DFT results

compound, space group, case, theory, remark, calculated energy gap [eV], observed
TaSi3C2Ge2(11-20), P3m1, 8.4 Å film, DFT-PBEsol, -, 0.00, -
AuTeI(001), P2_1/c, 10.7 Å film, DFT-PBEsol, -, 0.90, "bulk AuTeI (P21/c): optical gap = 0.9 eV (approximate value, spectral reflectance)"
ScYAl2N4, P3m1, -, AM05, -, 2.12, -
Hg3ZnSe2TeS, Pm, -, WC, -, 0.00, -
HfTiV2O8, Pm, -, PBEsol0, -, 3.05, -
Ta3Ge4Si2(001), C222, 20.0 Å film, DFT (LDA), -, 0.00, -
Ba2Ag2PBi, P-6m2, "(11-20) surface, 4.7 Å film", r²SCAN+D3(BJ), -, 0.85, -
ZrTiN2, P-6m2, "(11-20) surface, 4.6 Å film", vdW-DF-cx, -, 0.00, -
ScAl2N3, Cm, -, DFT (LDA), -, 3.73, -
HfTiO4(001), P2_1, 15.2 Å film, DFT-PBEsol, doubtful, 2.44, "HfTiO4 (orthorhombic, Pbcn): optical gap = 3.42 eV (film, annealed, indirect allowed transition, XPS Hf:Ti 0.38:0.62, optical absorption)"
InGaAlAs3(11-20), P3m1, 6.2 Å film, DFT-r2SCAN, -, 0.69, -
GaAlN2, -, "film, in (110) orientation,, about 10 Å thick ({100} on the underlying cubic axes), with Y for the outermost Al", HSE06@PBE, -, 1.65, -
alpha-NaCoO2(11-20), -, 4.4 Å film, DFT-PBE, -, 0.00, -
Sc3GaN4(100), I4/mmm, 11.2 Å film, DFT-HSE06, -, 2.00, -
2H-SnS2, -, "2D sheet, 1 layer", DFT-HSE06, -, 2.41, SnS2 (P-3m1): band gap = 2.27 eV (monolayer)
Sn4Se2TeS, C2/m, -, DFT (LDA), -, 0.00, -
Ga2TeSe, -, sheet, HSEsol, -, 1.94, -
rhombohedral GeSe, -, "2D sheet, 5 layers", DFT (LDA), -, 0.00, "GeSe (Pnma): band gap = 1.26 eV (nanostructure, 4 layers, diffuse reflectance)"
cubic Rb2S, -, -, HSE06@PBE, -, 2.87, -
SnPbSi6, R3m, -, DFT-PBE, -, 0.00, -
Al3P2Sb, I-4m2, -, PBE0, -, 2.30, -
Ga3Al2PSb4, Cm, -, HSE06@PBE, -, 0.70, -
Fe2ZnGe, P4/mmm, -, DFT-PBEsol, -, 0.00, -
Fe2AsI, P4mm, "2D sheet, 2 layers", PBE+rVV10L, -, 0.00, -
Ti2O, -, "film, in (10-11) orientation,, about 11 Å thick", DFT-HSE06, -, 0.00, -
ZnSiCl6(10-10), R-3, 5.3 Å film, SCAN, "doubtful: the cells may differ in a second way, such as a distortion that only some of them made, so their differences needn't come from the stated change", 3.11, -
HfGe2TiO8, I-4, -, PBE0, -, 5.13, -
BiSbS3, R3m, "2D sheet, 2 layers", HSE06@PBE, -, 1.07, -
Hf4ZrS10, C2/m, "2D sheet, 2 layers", PBE+D3(BJ), -, 1.07, -
t-ZrO2(100), -, 3.6 Å film, PBE0@PBE, -, 6.13, "bulk ZrO2 (tetragonal, P42/nmc): band gap = 5.8 eV"
MoSSe, P-3m1, "sheet, 2 layers", LDA (VWN), -, 0.77, "MoSSe (P3m1): optical gap = 1.68 eV (film, 1 layer, photoluminescence)"
Sr2PbO4-type Cd2SnO4(010), -, 5.0 Å film, DFT-PBEsol, -, 0.92, -